Computed values

1. L21 Au2ZrIn: DFT (r2SCAN) mean atomic volume 19 Å3/atom [lab value: volume = 19.05 Å³/atom (diffraction)]
2. ordered In0.5Ga0.5N (No. 26), Ge_{Ga}: a hydrogen-like model (on r2SCAN's band mass) (remark: a hydrogen-like estimate) donor ionisation energy E_C − E_D calculated with HSE06 0.01 eV, min(E_T − E_V, E_C − E_T) for the deepest defect level in HSE06 0.01 eV
3. ZnZrN2 (No. 141): DFT (r2SCAN) density 6.60 g/cm^3, energy above the lowest-energy combination of other phases 77 meV atom⁻¹, cohesive energy (E_coh) 5.22 eV per atom
4. Sc2OsRh (Fm-3m): r2SCAN+rVV10 ΔH_f -0.7 eV per atom
5. Ni7PtSi8 (P-1): r2SCAN+rVV10 ΔH_f -0.5 eV per atom
6. L12 TiRh3: DFT (r2SCAN) net magnetization 0.0 Bohr magnetons per atom
7. ordered Nb3Ga0.25Al0.75 (No. 47): DFT (r2SCAN) E_surf for the lowest-energy termination of the most easily formed face 2.01 J/m2, work function of the most stable termination of the lowest-energy surface 4.25 eV
8. Ba2Ti11O24 (P-1), (011) surface: DFT (r2SCAN) surface formation energy 0.7 J/m2
9. ZrMnGe (Pnma), (112) surface: DFT (r2SCAN) work function φ 4.1 eV
10. YBiOSe2 (No. 129): hybrid DFT (HSE06) computed electronic band gap 1.0 eV
11. In3AlP4 (I-42m): r2SCAN+rVV10 computed electronic band gap 1.7 eV [lab value: In3AlP4 (alloy, P63mc): band gap = 2.05 eV (nanostructure, 300 K, cathodoluminescence)]
12. ordered Zr0.75Ti0.25O2 (No. 121): hybrid DFT (HSE06) computed E_g (direct) 5.20 eV
13. V2Mo2C3 (No. 12), dilute Nb impurity: DFT (r2SCAN) solution energy of Nb relative to its pure element -0.95 eV, solution energy of Nb referenced to its chemical potential at saturation 0.13 eV, volume change per Nb solute atom 1.6 Å³
14. InS (No. 58), Zn_{In}: r2SCAN, against HSE06's band edges position of the defect's donor level below E_CBM 1.58 eV, acceptor level above the VBM 0.62 eV, min(E_T − E_V, E_C − E_T) for the deepest defect level 0.62 eV, peak emission energy E_em of the defect 0.83 eV, classical carrier capture barrier ΔE_b 0.22 eV
15. B2 LaMg: r2SCAN+rVV10 net magnetization 0.0 Bohr magnetons per atom
16. Y2Sc2Ga2O (No. 139): DFT (r2SCAN) net magnetization 0.0 Bohr magnetons per atom
17. (111) Tm4Zr3O12 surface (No. 2): r2SCAN+rVV10 (remark: 4f levels left out) electron affinity (semilocal DFT) 2.05 eV, semilocal IP 6.77 eV
18. rocksalt SrPo, Vac_{Po}×: r2SCAN with the RPA's correction RPA-corrected vacancy formation energy of the most electronegative element 4.33 eV
19. PrPdIn5 (No. 123): DFT (r2SCAN) (remark: 4f levels left out) computed electronic band gap 0.0 eV
20. BaAl2Ge2 (No. 139): DFT (r2SCAN) density 4.70 g/cm^3, energy above the lowest-energy combination of other phases 10 meV atom⁻¹, cohesive energy (E_coh) 3.88 eV per atom, Fermi-level density of states 0.18 per eV per atom
21. LaAu2Zn4 (P42/mnm): DFT (r2SCAN) mean atomic volume 19 Å3/atom
22. SrCa2CdO4 (No. 166): DFT (r2SCAN) shear modulus 62 GPa, modulus of elasticity in tension 157 GPa
23. KV2Te3 (No. 166): r2SCAN+rVV10 ΔH_f -0.7 eV per atom
24. Ca3La3GaSi2 (No. 189): r2SCAN+rVV10 density 4.15 g/cm^3, cohesive energy (E_coh) 4.02 eV per atom, Fermi-level density of states 0.522 per eV per atom